Simulation summary

orthorhombic Cu3In4 intermetallic (Cmmm, no. 65) was studied in HSE06 hybrid DFT, where its DOS near EF (about ±0.2 eV) equals 0.277 states/eV per atom.

Within HSE03, trigonal Ba3P2O2Se6 (P-3m1, no. 164) is found to have a computed bandgap of 1.76 eV.

tetragonal Cs2AsOF5 (I4mm, no. 107) was studied in MACE-MPA-0 (machine-learned potential), where its second-order elastic constant C44 equals 4.80 GPa, its Hill-averaged Poisson ratio equals 0.379, its longitudinal wave speed cL in a polycrystal equals 2.337 km/s, its transverse sound velocity vt of the polycrystalline aggregate equals 1.032 km/s and its Debye characteristic temperature from elastic data equals 123.5 K.

rhombohedral vanadium sulfide VS2 (R3m, no. 160) (-1.2% uniaxial strain along [1-100]) was studied in r2SCAN+D3(BJ) (remark: without LO-TO splitting), where its maximum zone-center phonon frequency (no LO-TO splitting) equals 446 1/cm. In the lab, unstrained VS2 (P-3m1) shows a highest zone-centre phonon of 390 cm⁻¹ (powder, 5 K, far-infrared absorption in a CsI pellet).

tetragonal strontium zinc tungsten oxide SrZnW2O8 (I-4, no. 82) was studied in DD-r2SCANH, where its computed Eg^dir equals 5.340 eV.

rhombohedral Ba3Sb2O8 (R-3m, no. 166) (-2.4% biaxial strain in the (0001) plane) was studied in r2SCAN meta-GGA, where its lowest zone-center optical phonon frequency (negative if imaginary) equals -36.02 1/cm.

Within r2SCAN meta-GGA, triclinic magnesium vanadium oxide Mg2V2O7 (P-1, no. 2) (+0.8% uniaxial strain along [100]) is found to have a length of lattice vector a of 4.971 Å, a lattice parameter b of 5.395 Å, a c-axis length of 10.56 Å, a crystallographic density Dx of 3.280 g/cm^3, a ⟨dNN⟩ of 1.758 Å and a shortest Mg nearest-neighbour distance of 1.987 Å. In the lab, Mg2V2O7 (triclinic, P-1) shows a = 4.93, b = 5.42, c = 10.679 Å (powder XRD, on the paper's own axes). In the lab, unstrained Mg2V2O7 (triclinic, P-1) shows a density of 3.1 g/cm³ (observed density).

SbN9 (R-3) (at 4 GPa) was studied in evGW@r2SCAN, where its computed Eg^dir equals 4.534 eV.

Within LDA+SOC, tetragonal Ti3Au intermetallic (P4/mmm, no. 123) is found to have a computed bandgap of 0.00 eV. As measured, Ti3Au (A15, Pm-3n) has a band gap of 0 eV (a metal, no gap).

hexagonal Pd2Ge (P-62m) (-3% biaxial strain in the (0001) plane, other dimensions held) was studied in r2SCAN meta-GGA, where its ⟨dNN⟩ equals 2.470 Å, its shortest Pd nearest-neighbour distance equals 2.414 Å and its largest Pd–ligand distance in the first coordination shell equals 2.864 Å.

cubic CdHe2HfF6 (Fm-3m, no. 225) was studied in DFT (PBEsol), where its formation energy from the elements equals -2.57 eV atom⁻¹.

Within DFT (PBEsol), tetragonal TaRh intermetallic (P4/mmm, no. 123) is found to have a lowest zone-center optical phonon frequency (negative if imaginary) of 140.3 1/cm.